DFT results

We ran HSE06@PBE on a sheet of orthorhombic GeS [Pnma] (1 layer) and found that its calculated smallest direct gap is 2.482 eV. As measured, bulk GeS (Pnma) has a smallest direct gap of 1.59 eV (single crystal, 295 K, photoreflectance).

We ran HSE06 on the (100) surface plane of rutile-type MgH<sub>2</sub> (15.6 Å slab) and found that its ionization potential is 6.81 eV.

We ran revPBE+D3(BJ) on the (110) surface plane of zinc-blende AlP [F-43m, cubic] (11.6 Å slab) (remark: doubtful: it includes the strain energy of another functional's geometry) and found that its surface energy is 1.31 J/m2.

We ran PBE on C15 Mo<sub>2</sub>Zr and found that its density of states within about 0.4 eV of the Fermi level is 0.619 states/eV per atom.

When the (100) surface plane of Ta<sub>2</sub>BaO<sub>6</sub> [Pbam, orthorhombic] (9.1 Å slab) is calculated with HSE06@PBE, the electron affinity is 2.36 eV.

When Ag2CuSn [Pmm2] is calculated with MACE-MPA-0 (machine-learned potential), the formation energy is 0.05 eV/atom.

When a neutral sulfur-on-selenium antisite defect (site 3 of 4) in MoWS<sub>2</sub>Se<sub>2</sub> [P3m1, trigonal] (36-atom supercell) is calculated with r²SCAN+D3(BJ), the mean outward shift of the defect site's first shell of neighbours is -0.033 Å and the largest shift of a host atom is 0.034 Å.

We ran PBEsol on the (10-10) surface plane of HfScSi [P6<sub>3</sub>/mmc, hexagonal] (8.1 Å slab) and found that its surface energy is 1.74 J/m2.

We ran PBEsol on SiGe<sub>2</sub>C<sub>5</sub> [I-42m, tetragonal] and found that its bulk modulus is 235 GPa.

When a neutral tungsten vacancy (site 3 of 3) in MoW<sub>3</sub>O<sub>12</sub> [P4, tetragonal] (32-atom supercell, referenced to the pure elements) is calculated with r2SCAN (remark: doubtful: it includes the strain energy of another functional's geometry), the formation energy is 18.28 eV.

When MnP-type PdSi is calculated with rev-vdW-DF2 (remark: doubtful: it includes the strain energy of another functional's geometry), the formation energy is -0.48 eV/atom. When PdSi (Pnma) is measured, the formation enthalpy is -57.7 kJ/mol (298 K).

When a neutral Fe vacancy in FeBr3 [R-3] (under -2.4% of biaxial strain in the (0001) plane, 32-atom cell, Fe-rich) is calculated with rVV10, the formation energy is 3.32 eV.

When the (010) surface plane of C54 TiSi<sub>2</sub> (10.2 Å slab) is calculated with PBEsol, the surface energy is 2.21 J/m2.

We ran HSE06 on the (0001) surface plane of beta-Si<sub>3</sub>N<sub>4</sub> (5.8 Å slab) and found that its ionization potential is 7.03 eV.

When the (001) surface of rock-salt LaSb [Fm-3m] (19.4 Å film) is calculated with PBE, the work function is 4.03 eV.

We ran r2SCAN on Cd substituting for Al (4-fold site) in PtCuAl4 [R-3m] (1 in 16) and found that its density of states within about 0.4 eV of the Fermi level is 0.335 states/eV per atom.